When trigonal V2TiSiC4 (space group P3m1) is calculated with HSE06, the c33 is 347.7 GPa, the c44 is 64.35 GPa, the polycrystalline Poisson's ratio ν (Hill average) is 0.322, the speed of sound (longitudinal, polycrystalline) is 8.887 km s⁻¹, the v_t (polycrystal) is 4.551 km s⁻¹ and the θ_D from elastic constants is 675.5 K. When triclinic Ti3PtS4Se2Te2 (space group P1) is calculated with rVV10, the isotropic shear modulus μ (Hill approximation) is 18.35 GPa, the aggregate Young's modulus Y (VRH) is 46.78 GPa and the polycrystalline Poisson's ratio ν (Hill average) is 0.275. When InGa2Al2P5 (space group I-4m2) is calculated with r2SCAN, the volume is 21 Å3/atom. When monoclinic Y3Sc2GaN6 (space group C2/m) is calculated with r2SCAN, the formation energy is -1.6 eV/atom. We ran r2SCAN on CuNb2S5O (space group P1) (+3% uniaxial strain along [010]) (remark: doubtful: two programs disagree under PBEsol) and found that its shortest O–neighbor distance in the first coordination shell is 1.848 Å. We ran r2SCAN on trigonal MgCd2Se3 (space group P3m1) and found that its computed E_g (direct) is 1.470 eV. We ran PBEsol on Zr2NiGe (space group P21/m) (remark: without LO-TO splitting) and found that its top zone-centre optical mode is 250 cm^-1. We ran HSE06 on triclinic CdB2ZrS3O3 (space group P1) and found that its v_t (polycrystal) is 2.448 km s⁻¹ and its θ_D from elastic constants is 310.8 K. When monoclinic ordered RhAsTe0.75S0.25 (space group Cm) is calculated with HSE06, the formation energy is -0.7 eV/atom. We ran r2SCAN on cubic VRu3B (space group Pm-3m) and found that its DOS near E_F (about ±0.2 eV) is 0.485 states/eV per atom, its Drude ħω_p (rms average over x, y and z) is 3.996 eV and its directionally averaged resistivity–mean free path product is 13.44 10⁻¹⁶ Ω m². When rhombohedral La3Zn3SiGe2 (space group R32) is calculated with HSE06, the volume is 23 Å3/atom. When monoclinic BiSbSeTe2 (space group P2/m) is calculated with r²SCAN+rVV10, the volume is 32 Å3/atom. In experiments on unstrained FeGe2 (I4/mcm), the band gap is 0 eV (metallic, no gap). We ran r2SCAN on CuAl2-type FeGe2 (under biaxial strain of +1.6% in the (110) plane) and found that its computed bandgap energy is 0.0 eV. We ran SevenNet-l3i5+D3(BJ) (machine-learned potential) on orthorhombic Rb3Ag2I5 (space group Immm) and found that its volume is 38 Å3/atom. We ran r2SCAN on trigonal ordered Ta0.5Nb0.5SiC2 (space group P3m1) (under biaxial strain of -4.5% in the (10-10) plane) and found that its lowest zone-centre optic mode frequency (negative when imaginary) is 60.36 cm^-1. When trigonal BaPdBiO6 (space group P312) is calculated with WC, the DOS near E_F (about ±0.2 eV) is 0.965 states/eV per atom. When orthorhombic WRuIrCu (space group Pmmm) is calculated with LDA, the volume is 13 Å3/atom. We ran rev-vdW-DF2 on rhombohedral As2S2Te (space group R3m) and found that its computed E_g (direct) is 0.797 eV. We ran r²SCAN+rVV10 on trigonal Mo2CrS2Se4 (space group P3m1) (under biaxial strain of -3% in the (0001) plane) (remark: not the ground state; doubtful) and found that its lattice parameter a is 3.128 Å, its c-axis length is 20.01 Å, its crystal density is 6.113 g/cm^3, its mean nearest-neighbour (NN) spacing is 2.432 Å, its shortest Mo–neighbor distance in the first coordination shell is 2.496 Å and its longest Mo bond length in the first coordination shell is 2.496 Å. We ran MACE-MPA-0 (machine-learned potential) on ErNbAl4 (space group F-43m) and found that its formation energy is -0.4 eV/atom. When SrClBr (space group P21/m) is calculated with RS-DDH, the computed bandgap energy is 7.6 eV. We ran r²SCAN-L on trigonal ordered Sn0.5Ge1.5C (space group P3m1) (at 7.5 GPa) and found that its volume is 16 Å3/atom. When trigonal Be3Zn3S5Se (space group P3m1) is calculated with HSE06, the computed bandgap energy is 3.0 eV. When Li4BaSb2 (space group R-3m) is calculated with r2SCAN, the effective mass of electrons is 0.41 m0.